Calculated properties

Q: What does DFT-PBE give for orthorhombic ordered NiP₀.₅As₀.₅ (#38) (Amm2-ordered, unlike-pair fraction 61%)?
A: The DOS within ~0.4 eV of E_F is 0.577 states/eV per atom and the E_rel (reference: Amm2 ordering, 39% unlike pairs) is 21.66 meV/atom.

Q: What does rev-vdW-DF2 give for trigonal As₆B₃Ga₂In (#156)?
A: The DOS within ~0.4 eV of E_F is 0.395 states/eV per atom.

Task: estimate the DFT-PBEsol result for trigonal ordered Cd₀.₅Zn₀.₅S (#156).
Answer: lowest Γ-point phonon frequency excluding acoustic modes (imaginary reported as negative) 49.43 cm-1, average electronic part of the relative permittivity 6.185 and n_∞ (orientational average) 2.487

Task: estimate the rev-vdW-DF2 result for cubic sulfur hexachloride (#229).
Answer: cell volume per atom 25.3 Å3/atom

Q: What does MACE-MPA-0 (machine-learned potential) give for orthorhombic AlBi₂O₆Sc (#44)?
A: The lowest Γ-point phonon frequency excluding acoustic modes (imaginary reported as negative) is -63.92 cm-1.

Q: What does DFT (LDA) give for orthorhombic ordered Nb₀.₅Ta₁.₅Pt (#26)?
A: The DOS within ~0.4 eV of E_F is 0.720 states/eV per atom.

Task: estimate the DFT-PBE result for monoclinic BeTe₄Zn₃ (#8) ([001] axis strained by +3%, remaining dimensions unchanged).
Answer: nearest-neighbor distance averaged over all atoms 2.581 angstrom, shortest Zn–X distance (X in the first shell) 2.668 angstrom and maximum first-shell bond length around zinc 2.726 angstrom

Experiment gives unstrained NbS (P63/mmc) a volume of 15.42 Å³/atom (diffraction).
Task: estimate the DFT-r2SCAN result for NiAs-type niobium monosulfide (#194) ((0001) biaxial strain, ε = +2%).
Answer: cell volume per atom 16.0 Å3/atom